| Compound | Symmetry | System | Theory | Remark | Magnetic moment [μB/atom] | experiment |
|---|---|---|---|---|---|---|
| RuNbO4 | Cmmm | constrained to the NbGeO4 lattice | LAK | - | 0.21 | - |
| MnAg2Sn | Fm-3m | - | OFR2 | - | 1.05 | - |
| half-Heusler MnNiSb | - | +0.75% isotropic strain within the (001) plane | LDA | - | 1.33 | unstrained MnNiSb (C1_b half-Heusler, F-43m): saturation moment per atom 1.33 μB |
| VZr2S4Se2 | P3m1 | at 4 gigapascals | HSE06+D3(BJ) | - | 0.11 | - |
| MnLaSbO6 | P312 | at 6 gigapascals | HISS | - | 0.33 | - |
| MoNa2F6 | P-31m | +0.75% isotropic strain within the (10-10) plane | PBEsol | - | 0.22 | - |
| UAsTe | P4/nmm | +3% isotropic strain within the (001) plane | r2SCAN | - | 0.85 | unstrained UAsTe (I4/mmm): saturation moment per atom 0.43 μB (magnetization) |
| Fe3MnSi4 | R3 | - | r2SCAN | - | 0.64 | - |
| V3Zn | Pm-3m | spins alternating (111) planes | LDA | doubtful | 0.00 | - |
| VZrHfSe6 | P3m1 | - | LDA | - | 0.20 | - |
| K2Li2MoO4 | C2/m | - | N12 | - | 0.22 | - |
| Ru3MnW2 | P4/mmm | - | mBEEF | not the ground state; doubtful | 0.36 | - |
| Co2Fe3Pd2 | Cm | constrained to the Mn2Fe3Co2 lattice | HSE06 | - | 1.87 | - |
| TiCr2S6 | C2/m | -0.75% uniaxial strain along [010] | TASK | - | 0.48 | - |
| MoTiVS6 | P3m1 | constrained to the WTiMoS6 lattice | LDA | - | 0.02 | - |
| Co3Al2Se6 | R3 | spins parallel | r2SCAN | - | 0.82 | - |
| CoRu7Mo2 | P3m1 | - | HSEsol | - | 0.19 | - |
| CoIr3 | I4/mmm | uniaxial [001] strain of +2%, laterally clamped | OFR2 | - | 0.44 | - |
| CoWZrSi2 | I-4m2 | +1.5% isotropic strain within the (001) plane | PBEsol | - | 0.19 | - |
| PdCo2GeSi2 | P4/mmm | - | PBEsol+SOC | - | 0.18 | - |
| Zn5FeZr6 | Immm | - | LDA | - | 0.00 | - |
| SnHfFeLiO6 | R3 | - | PBEsol | not the ground state | 0.50 | - |
| Co2TaMg | Fm-3m | constrained to the MgTaIr2 lattice | HSE06 | - | 0.71 | - |
| InPtMn2 | F-43m | constrained to the Mn2CoIn lattice | PBEsol | - | 0.16 | unstrained InPtMn2 (inverse tetragonal Heusler, I-4m2): saturation moment per atom 0.4 μB (1.8 K, magnetometry) |